Computed values

| Compound | Symmetry | System | Method | Remark | Result | observed |
|---|---|---|---|---|---|---|
| hcp Cd | P6₃/mmc, hexagonal | under biaxial strain of -0.75% in the (101̄0) plane | DFT (r2SCAN) | - | volume 21.5 Å³ per atom | unstrained Cd (P63/mmc): volume 21.59 Å³/atom (diffraction) |
| TiNbC | P3m1, trigonal | - | DFT (PBE) | - | volume 13.7 Å³ per atom | - |
| coloradoite (HgTe) | - | pressurized to 6 GPa | PBE+D3(BJ) | - | volume 31.9 Å³ per atom | HgTe (F-43m) at ambient pressure: volume 33.85 Å³/atom (diffraction) |
| fluorite CaF₂ | - | - | DFT (LDA) | without LO-TO splitting | highest zone-center phonon 340 cm⁻¹ | highest zone-centre phonon 323 cm⁻¹ (fluorite, single crystal, 300 K, Raman spectroscopy) |
| AlBNP | P3m1, trigonal | -1.5% axial strain in the [11̄00] direction | DFT (PBEsol) | - | lowest optical phonon at the zone centre (negative if imaginary) 177.4 cm⁻¹ | - |
| Zr₂HfC₃ | I4/mmm, tetragonal | - | PET-OMAD-S (machine-learned potential) | without LO-TO splitting | highest zone-center phonon 598 cm⁻¹ | - |
| Ir2RhPt | I4/mmm | - | DFT (LDA) | - | density of states within about 0.2 eV of the Fermi level 1.260 states/eV per atom; mean Fermi velocity 4.513 10⁵ m/s | - |
| ordered Ta₀.₅Nb₀.₅C | P6̄m2, hexagonal | - | SevenNet-l3i5 (machine-learned potential) | - | volume 11.7 Å³ per atom | - |
| hexagonal diamond Si | - | shear strain of +2.25% between the [11̄00] and [112̄0] directions | GW (G₀W₀@PBE) | - | theoretical smallest direct gap 1.514 eV | unstrained Si (Fd-3m): smallest direct gap 3.43 eV (0 K, at zone centre) |
| TiV2CN2 | P-6m2 | - | hybrid DFT (HSE06) | - | largest spin moment on one atom 0.511 μB | - |
| α-Sn | - | under biaxial strain of +1.5% in the (001) plane | PET-OMAD-S (machine-learned potential) | - | volume 35.2 Å³ per atom | unstrained Sn (Fd-3m): volume 34.19 Å³/atom (diffraction) |
| KMgH3 | Pm-3m | - | PET-OMAD-S (machine-learned potential) | - | shear modulus (Hill average) 31.84 GPa; Young's modulus (Hill average) 73.52 GPa; elastic constant C11 71.94 GPa; elastic constant C12 17.23 GPa; elastic constant C44 35.24 GPa; Poisson's ratio (Hill average) 0.154 | - |